Formula & Space group & Case & lab value & Method & Volume per atom [Å^3/atom] \\
\hline
CoNiAu$_{2}$Sn$_{8}$ & I4/mmm & - & - & SOGGA & 21.8 \\
Cd$_{3}$PbSn$_{2}$Se$_{4}$Te$_{2}$ & C2 & - & - & HSE06 & 27.2 \\
HfTi$_{3}$CN & Amm2 & - & - & SOGGA & 13.1 \\
Ga3AlP4 & I-42m & - & - & LDA & 20.1 \\
In$_{2}$AlAs$_{2}$Sb & I$\bar{4}$m2 & at a pressure of 3 GPa & - & mBEEF & 27.0 \\
V$_{6}$AlSn & Pm$\bar{3}$ & - & - & PBEsol & 14.1 \\
CuAgIn$_{2}$S$_{4}$ & I$\bar{4}$ & - & - & PET-OMAD-S (machine-learned potential) & 22.3 \\
Ag$_{4}$CdN$_{2}$ & R$\bar{3}$m & - & - & LDA & 15.6 \\
RhNiAl2 & Cm & - & - & MACE-MPA-0 (machine-learned potential) & 13.2 \\
AlBAs$_{2}$ & P$\bar{4}$m2 & (001) in-plane biaxial strain of -0.75% & - & r²SCAN & 17.9 \\
TiCu$_{3}$ & P4/mmm & - & - & PBEsol & 12.8 \\
TaC & P$\bar{6}$2m & - & TaC (Fm-3m): volume = 11.04 Å³/atom (diffraction) & optB86b-vdW & 12.1 \\
TaZr3C2N2 & P-6m2 & - & - & PET-OMat-S (machine-learned potential) & 12.1 \\
Fe$_{7}$Pt & Im$\bar{3}$m & - & - & PBEsol & 11.9 \\
cubic BaOsO$_{3}$ & - & at a pressure of 12 GPa & - & HSE06 & 12.1 \\
SrSiO$_{3}$ & Pm$\bar{3}$m & at a pressure of 5 GPa & SrSiO3 (C2/c) at ambient pressure: volume = 14.92 Å³/atom (293 K, diffraction) & AFQMC & 9.6 \\
ordered Mg$_{0.4}$Zn$_{0.6}$O & I4/mmm & - & - & MACE-MPA-0 (machine-learned potential) & 10.0 \\
HfNb$_{2}$N & P4/nmm & (001) in-plane biaxial strain of +2% & - & PET-MAD-S 1.6 (machine-learned potential) & 15.3 \\
LiRuF$_{6}$ & P312 & - & - & PBEsol & 12.1 \\
ordered HgSe$_{0.5}$S$_{0.25}$Te$_{0.25}$ & Pm & - & - & LDA & 28.4 \\
AgHg$_{2}$AlTe$_{4}$ & I$\bar{4}$2m & at a pressure of 3 GPa & - & HSE06 & 31.1 \\
BaAgI$_{2}$Br & C2 & - & - & SevenNet-0+D3(BJ) (machine-learned potential) & 37.8 \\
LiRh$_{2}$Si & Immm & - & - & PET-MAD-S 1.6 (machine-learned potential) & 11.8 \\
Ga2Se2S & Cm & -4.5% biaxial strain in the (100) plane & - & PET-OMAD-S+D3(BJ) (machine-learned potential) & 19.7 \\
Ga$_{3}$In$_{2}$N$_{4}$Sb & Cm & - & - & LDA & 15.2 \\
NbPt$_{2}$ & Immm & +2% [010] uniaxial strain & unstrained NbPt2 (Immm): volume = 15.60 Å³/atom (diffraction) & optB86b-vdW & 16.0 \\
Mg$_{2}$RuGa & P6$_{3}$/mmc & - & - & PBEsol & 17.3 \\
Na$_{3}$AuO & Pm$\bar{3}$m & (001) in-plane biaxial strain of +3% & - & BEEF-vdW & 20.8 \\
ordered Hf$_{0.25}$Ti$_{0.5}$Zr$_{0.25}$N & P3m1 & - & - & mBEEF & 10.6 \\
GaNbO$_{4}$ & I$\bar{4}$ & - & GaNbO4 (C2): volume = 12.59 Å³/atom (diffraction) & PBEsol & 24.9 \\
Z phase (TaCrN) & - & - & - & HSE12s & 10.8 \\
YBr$_{3}$ & C2/m & - & - & MACE-MPA-0+D3(BJ) (machine-learned potential) & 34.6 \\